Computed values

Task: estimate the DFT-LDA result for Ca$_{2}$N$_{3}$V$_{2}$ (No. 12) (on the lattice of Ca2Fe2N3).
Answer: density of states within about 0.2 eV of the Fermi level 0.334 states/eV per atom

Q: What does SCAN give for Hf$_{5}$Se$_{3}$Zr (No. 146)?
A: The density of states within about 0.2 eV of the Fermi level is 0.341 states/eV per atom.

Task: estimate the DFT-LDA result for CSi$_{2}$Ti$_{2}$V$_{2}$ (No. 8) (at 9 GPa).
Answer: density of states within about 0.2 eV of the Fermi level 0.659 states/eV per atom

Q: What does HISS give for Nb$_{5}$Se$_{4}$ (No. 87)?
A: The density of states within about 0.2 eV of the Fermi level is 0.385 states/eV per atom.

Q: What does GGA-PBEsol give for Ga$_{5}$Ni$_{2}$Sr (No. 71)?
A: The density of states within about 0.2 eV of the Fermi level is 0.304 states/eV per atom, the shear modulus (Hill average) is 50.14 GPa, the Young's modulus (Hill average) is 125.0 GPa, the Poisson's ratio (Hill average) is 0.246, the longitudinal speed of sound in a polycrystal is 4.669 km/s and the transverse speed of sound in a polycrystal is 2.709 km/s.

Q: What does vdW-DF-C09 give for Ag$_{2}$CaSi$_{2}$ (No. 139)?
A: The density of states within about 0.2 eV of the Fermi level is 0.275 states/eV per atom.

Q: What does SCAN give for Ru3Ni5 (Cmmm)?
A: The density of states within about 0.2 eV of the Fermi level is 1.448 states/eV per atom.

Q: What does r²SCAN give for Cu$_{3}$Pd$_{5}$ (No. 123)?
A: The density of states within about 0.2 eV of the Fermi level is 0.946 states/eV per atom.

Task: estimate the SG4 result for AlCu$_{4}$Sc$_{5}$ (No. 123) (+3% uniaxial strain along [100]).
Answer: density of states within about 0.2 eV of the Fermi level 0.716 states/eV per atom, energy relative to the unstrained cell 3.610 meV/atom and uniaxial stress, positive in tension 2.214 GPa

Task: estimate the GGA-PBEsol result for TiPtGe (P4/nmm) (+2.25% biaxial strain in the (001) plane).
Answer: density of states within about 0.2 eV of the Fermi level 0.410 states/eV per atom, energy relative to the unstrained cell 12.11 meV/atom and mean in-plane stress, positive in tension 4.630 GPa

Q: What does SOGGA give for Al$_{4}$Co$_{3}$Rh (No. 123) (+0.75% uniaxial strain along [001])?
A: The density of states within about 0.2 eV of the Fermi level is 0.501 states/eV per atom, the energy relative to the unstrained cell is 0.465 meV/atom and the uniaxial stress, positive in tension is 1.891 GPa.

Task: estimate the SOGGA result for Sb2AsSe2 (C2/m).
Answer: density of states within about 0.2 eV of the Fermi level 0.042 states/eV per atom

Q: What does MS2 give for Ni3Cu2Ga (Cmmm) (+3% uniaxial strain along [001])?
A: The density of states within about 0.2 eV of the Fermi level is 0.582 states/eV per atom.

Task: estimate the HSE result for GaIr$_{4}$La$_{2}$Sn$_{3}$ (No. 115).
Answer: density of states within about 0.2 eV of the Fermi level 0.555 states/eV per atom

Task: estimate the LAK result for Lu2TeS (R-3m).
Answer: density of states within about 0.2 eV of the Fermi level 0.304 states/eV per atom and mean Fermi velocity 3.853 10⁵ m/s

Q: What does r²SCAN give for Mg$_{2}$NbSc$_{2}$ (No. 139)?
A: The density of states within about 0.2 eV of the Fermi level is 0.879 states/eV per atom.

Task: estimate the r2SCAN+rVV10 result for AgCoCu$_{2}$ (No. 25).
Answer: density of states within about 0.2 eV of the Fermi level 0.423 states/eV per atom, spin polarisation near the Fermi level -39.70 % and largest spin moment on one atom 2.041 μB

Task: estimate the GGA-PBEsol result for CHf$_{2}$S MAX phase.
Answer: density of states within about 0.2 eV of the Fermi level 0.174 states/eV per atom

Task: estimate the GGA-PBEsol result for GeNi$_{3}$Pd$_{2}$Si$_{3}$ (No. 38) (remark: doubtful).
Answer: density of states within about 0.2 eV of the Fermi level 0.330 states/eV per atom

Q: What does GGA-PBEsol give for Ag$_{2}$O (No. 166) (+3.6% biaxial strain in the (0001) plane, other dimensions held)?
A: The density of states within about 0.2 eV of the Fermi level is 0.718 states/eV per atom, the energy relative to the unstrained cell is 21.46 meV/atom and the mean in-plane stress, positive in tension is 6.661 GPa.

Q: What does v2-sregTM give for Pt$_{3}$Se (No. 63) (at 8 GPa)?
A: The density of states within about 0.2 eV of the Fermi level is 0.658 states/eV per atom.

In the lab, Ba2LuO6Ru (Fm-3m) shows an ordered moment of 2.43 μB (powder, for Ru, 5 K, elastic neutron scattering).
Q: What does GGA-PBEsol give for Ba$_{2}$LuO$_{6}$Ru (No. 123)?
A: The density of states within about 0.2 eV of the Fermi level is 0.411 states/eV per atom and the largest spin moment on one atom is 1.529 μB.

Q: What does r²SCAN give for MoSe$_{2}$Ta$_{2}$Te$_{4}$ (No. 156)?
A: The density of states within about 0.2 eV of the Fermi level is 0.669 states/eV per atom.

Task: estimate the GFN1-xTB (tight binding) result for C$_{3}$Si$_{6}$Sn (No. 160).
Answer: density of states within about 0.2 eV of the Fermi level 0.180 states/eV per atom

Q: What does vdW-DF3-opt2 give for AsIn$_{2}$P (No. 123)?
A: The density of states within about 0.2 eV of the Fermi level is 0.549 states/eV per atom and the mean Fermi velocity is 6.697 10⁵ m/s.

Task: estimate the rVV10 result for CSc$_{2}$ (No. 164) (-0.75% biaxial strain in the (0001) plane).
Answer: density of states within about 0.2 eV of the Fermi level 0.874 states/eV per atom, mean Fermi velocity 1.981 10⁵ m/s, energy relative to the unstrained cell 1.533 meV/atom and mean in-plane stress, positive in tension -1.852 GPa

Task: estimate the r²SCAN result for W2CoPtNi2 (P4mm).
Answer: density of states within about 0.2 eV of the Fermi level 0.757 states/eV per atom, spin polarisation near the Fermi level -27.37 % and largest spin moment on one atom 1.760 μB

Task: estimate the HISS result for SrPd5 (F-43m).
Answer: density of states within about 0.2 eV of the Fermi level 0.590 states/eV per atom, shear modulus (Hill average) 33.05 GPa, Young's modulus (Hill average) 89.96 GPa, elastic constant C11 143.2 GPa, elastic constant C12 90.02 GPa and elastic constant C44 38.24 GPa

Task: estimate the DFT-LDA result for In$_{5}$NiY$_{3}$ (No. 189).
Answer: density of states within about 0.2 eV of the Fermi level 0.364 states/eV per atom

Q: What does GGA-PBEsol give for CuO (P42/mmc) (+1.5% biaxial strain in the (110) plane)?
A: The density of states within about 0.2 eV of the Fermi level is 0.558 states/eV per atom, the mean Fermi velocity is 3.000 10⁵ m/s, the energy relative to the unstrained cell is 1.967 meV/atom and the mean in-plane stress, positive in tension is 1.992 GPa.

Q: What does r²SCAN give for Bi2RuFeO6 (Cm)?
A: The density of states within about 0.2 eV of the Fermi level is 0.280 states/eV per atom, the spin polarisation near the Fermi level is -99.81 % and the largest spin moment on one atom is 4.049 μB.

Task: estimate the GGA-PBEsol result for In4BSb5 (R-3m).
Answer: density of states within about 0.2 eV of the Fermi level 0.544 states/eV per atom